Task: estimate the hybrid DFT (HSE06) result for CrSO6 (No. 123).
Answer: largest atomic spin magnetic moment 1.581 μ_B

Q: What does DFT (r2SCAN) give for the manganese selenide MnSe (No. 194) (spin spiral, turn angle 90°) (remark: doubtful: it relaxed to a cell whose proportions differ from the given one's by over 8%)?
A: The largest atomic spin magnetic moment is 4.435 μ_B and the ΔE vs. the calculation with initially parallel spins is -96.23 meV per Mn atom.

Q: What does DFT (LDA) give for C12H12Br2Cl2CuN2 (No. 2) ((001)-plane biaxial strain: +1.5%)?
A: The largest atomic spin magnetic moment is 0.437 μ_B.

Task: estimate the vdW-DF2 result for the calcium cobalt copper nitride Ca2CoCuN2 (No. 47).
Answer: largest atomic spin magnetic moment 1.044 μ_B

Task: estimate the LDA+U result for CsK2MnSe4 (I-42m).
Answer: largest atomic spin magnetic moment 3.378 μ_B

Q: What does PBEsol+U+SOC give for the potassium gadolinium telluride KGdTe2 (No. 166)?
A: The largest atomic spin magnetic moment is 6.850 μ_B and the largest absolute orbital contribution to an atom's magnetic moment is 0.004 μ_B.

Q: What does HLE17 give for SmSI (R-3m)?
A: The largest atomic spin magnetic moment is 5.423 μ_B.

Task: estimate the AM05 result for the iron germanide FeGe2 (No. 123) (AFM, alternating (001) planes).
Answer: largest atomic spin magnetic moment 0.000 μ_B
As measured, FeGe2 (tetragonal Al2Cu type, I4/mcm) has an ordered moment of 1.2 μB (for Fe).

Task: estimate the hybrid DFT (HSE06) result for the barium iron oxide BaFe4O7 (No. 176) (+1.5% axial strain in the [1-100] direction) (remark: not the ground state).
Answer: largest atomic spin magnetic moment 4.208 μ_B, strain energy per atom 1.344 meV per atom and uniaxial stress (tension positive) 2.108 GPa

Task: estimate the DFT (PBEsol) result for C8H24Cl2CuN4O8 (No. 2).
Answer: largest atomic spin magnetic moment 0.549 μ_B

Q: What does DFT (r2SCAN) give for O (No. 136) (under 3 GPa pressure)?
A: The largest atomic spin magnetic moment is 0.660 μ_B.

Q: What does DFT (r2SCAN) give for VPd3 (Pm-3m) (-0.5% biaxial strain in the (001) plane)?
A: The largest atomic spin magnetic moment is 1.649 μ_B.